{"compound": "tetragonal ordered CsAcTa1.5Nb0.5O7", "space_group": "#99", "method": "DFT (r2SCAN)", "atomic volume [Å3/atom]": 16.1}
{"compound": "orthorhombic ZnO", "space_group": "#71", "method": "DFT (r2SCAN)", "atomic volume [Å3/atom]": 10.9, "experimental value": "ZnO (P63mc): volume 11.90 Å³/atom (293 K, diffraction)"}
{"compound": "tetragonal CuMg7Zn8Be15AlTe32", "space_group": "#111", "method": "hybrid DFT (HSE06)", "theoretical minimum direct band gap [eV]": 2.84}
{"compound": "tetragonal Zn3WO6", "space_group": "#121", "method": "an estimate of the branch point (r2SCAN+rVV10)", "remark": "by a rule for s and p bands", "branch-point energy EBP above the valence-band edge [eV]": 1.82}
{"compound": "orthorhombic LiSrSb", "space_group": "#62", "method": "r2SCAN+rVV10", "atomic volume [Å3/atom]": 27.2, "experimental value": "volume 27.29 Å³/atom (diffraction)"}
{"compound": "trigonal Cd3TeS2", "space_group": "#156", "method": "r2SCAN+rVV10", "net magnetic moment μ [μB/atom]": 0.00}
{"compound": "rhombohedral NaSrSc2Zn6", "space_group": "#160", "method": "r2SCAN+rVV10", "ρ [g/cm³]": 4.46, "energy relative to competing phases [meV atom⁻¹]": 73, "cohesive energy of the solid [eV/atom]": 2.43, "total density of states (TDOS) at EF [per eV per atom]": 0.56}
{"compound": "TaVO5", "space_group": "P4/n", "system": "(001) surface", "method": "r2SCAN+U+rVV10", "valence band maximum below the vacuum level [eV]": 9.11}
{"compound": "monoclinic Nb3Ag", "space_group": "#12", "method": "DFT (r2SCAN)", "ρ [g/cm³]": 8.99, "energy relative to competing phases [meV atom⁻¹]": 21, "cohesive energy of the solid [eV/atom]": 5.52, "total density of states (TDOS) at EF [per eV per atom]": 1.11}
{"compound": "monoclinic Tl2WO6", "space_group": "#13", "method": "DD-r2SCANH with spin-orbit coupling", "theoretical band gap [eV]": 2.70}
{"compound": "LaGeAsO6", "space_group": "P312", "method": "DFT (r2SCAN)", "ρ [g/cm³]": 5.74, "energy relative to competing phases [meV atom⁻¹]": 47, "cohesive energy of the solid [eV/atom]": 5.38}
{"compound": "trigonal Ni3ZnAlSi5", "space_group": "#156", "method": "DFT (r2SCAN)", "ΔHf [eV/atom]": -0.19}